First-principles data

At the DFT (r2SCAN) level, Ge2Si(0 0 1) surface [C2/c] (16.2-Å-thick slab passivated with hydrogen) shows a γ (relative to bulk and molecular H2) of 0.223 J m-2.
According to SevenNet-l3i5 (machine-learned potential), TiNbC2(1 1 0) surface [P4/mmm] (6.6 Å thick film) has a surface energy per unit area of 1.9 J m-2.
At the r2SCANh level, Ge on the B site (site 2 of 2) in Al2BAs3 [P3m1] (1 of 6 replaced) shows a largest atomic spin magnetic moment of 0.120 Bohr magnetons.
At the DFT (r2SCAN) level, ordered Mg0.5Hg0.5Te(11-20) surface [R3m] (4.6 Å thick film) shows a ⟨dNN⟩ of 2.738 Å, a distance between the top and bottom atomic planes of the slab of 2.888 Å and a minimum distance between any two atoms of 2.721 Å.
According to WC, PdPt3 [Pm-3m] has a calculated bandgap energy of 0.0 eV.
In experiments on the (001) surface of TiO2 (P42/mnm), the ionisation energy is 7.36 eV (single crystal, (001) face, photoelectron spectroscopy). At the DFT-PBE level, a (0 0 1) slab of rutile (titania) (8.9 Å thick film) shows an ionization potential of 6.4 eV.
At the DFT (LDA) level, a sheet of MoSTe [Cm] (3 layers) shows a calculated Eg^dir of 0.574 eV.
At the RPBE level, O on the N site in zinc-blende gallium(III) nitride (1 of 16 replaced) (remark: doubtful) shows a ΔE_sub of -1.3 eV.
According to vdW-DF-cx, CoPtNi(0 1 0) surface [Imm2] (5.4 Å thick film) (remark: doubtful: it includes the strain energy of another functional's geometry) has a surface energy per unit area of 2.9 J m-2.
According to HSE06@PBE, an isolated sheet of MoSeTe [P-3m1] (layer count 3) has a calculated bandgap energy of 0.9 eV.
According to DFT (LDA), Cd3S2Se(11-20) surface [P3m1] (4.3 Å thick film) has an ionization potential of 6.2 eV.
When NbN (Fm-3m) is measured, the volume is 10.50 Å³/atom (diffraction). According to DFT-PBE, niobium mononitride [I41md] has a cell volume per atom of 11 Å^3/atom.
At the MACE-MPA-0+D3(BJ) (machine-learned potential) level, a neutral Sn vacancy (site 1 of 3) in SnSiC2 [P3m1] (36-atom cell, from the pure elements) shows an energy of formation of 4.1 eV.
According to WC, a substitutional Sb atom in a sheet of phosphorus (1 of 32 replaced) (remark: doubtful) has an E_vac − E_CBM of 4.2 eV.
As measured, FeNi3 (Pm-3m) has a saturation moment per atom of 1.183 μB (magnetic induction). At the DFT-PBE level, L12 FeNi3 shows a magnetization M of 1.2 μB per atom.
According to DFT-PBEsol, the (110) surface of wilkmanite (Ni3Se4) [C2/m] (3.5 Å film) (remark: doubtful: it includes the strain energy of another functional's geometry) has a surface energy per unit area of 0.7 J m-2.
At the DFT (r2SCAN) level, Si on the Sb site in lithium zinc antimonide [F-43m] (1 of 8 replaced) (remark: doubtful) shows a total spin moment ms of the cell of 0.400 Bohr magnetons and a largest atomic spin magnetic moment of 0.024 Bohr magnetons.
According to r2SCAN+D3(BJ), WMoS2Se2 [Pm] has a lattice parameter a of 5.596 Å, a unit-cell parameter b of 3.233 Å and a unit-cell edge length c of 12.74 Å.
At the DFT-PBEsol level, S on the Cl site in a sheet of Ge4P2BrCl (1 of 4 replaced) shows a lattice parameter a of 3.683 Å, a unit-cell parameter b of 4.377 Å, a vertical distance between the top and bottom atoms of 8.392 Å, a mean dopant-site bond length (CN = 2) of 2.320 Å and a ΔA_atom/A_atom of -1.843 %.
According to HSE06@PBE, Ga6PAs5(0 1 0) surface [Cm] (6.1 Å thick film) has a calculated bandgap energy of 1.0 eV.
According to DFT (LDA), an isolated sheet of ordered Sn0.5Ge0.5O (remark: doubtful: it relaxed to a cell whose proportions differ from the given one's by over 8%) has a calculated bandgap energy of 2.6 eV.
At the hybrid DFT (HSE06) level, a sheet of HfSn3S6Se2 shows an E_vac − E_CBM of 5.6 eV.
According to PBE+D4, a neutral S vacancy in Zn2SSe [R3m] (28-atom cell, from the pure elements) (remark: doubtful: it includes the strain energy of another functional's geometry) has an energy of formation of 3.8 eV.
At the rev-vdW-DF2 level, a sheet of 3R-MoSe2 [R3m] (2 layers) shows a me* of 0.70 mₑ.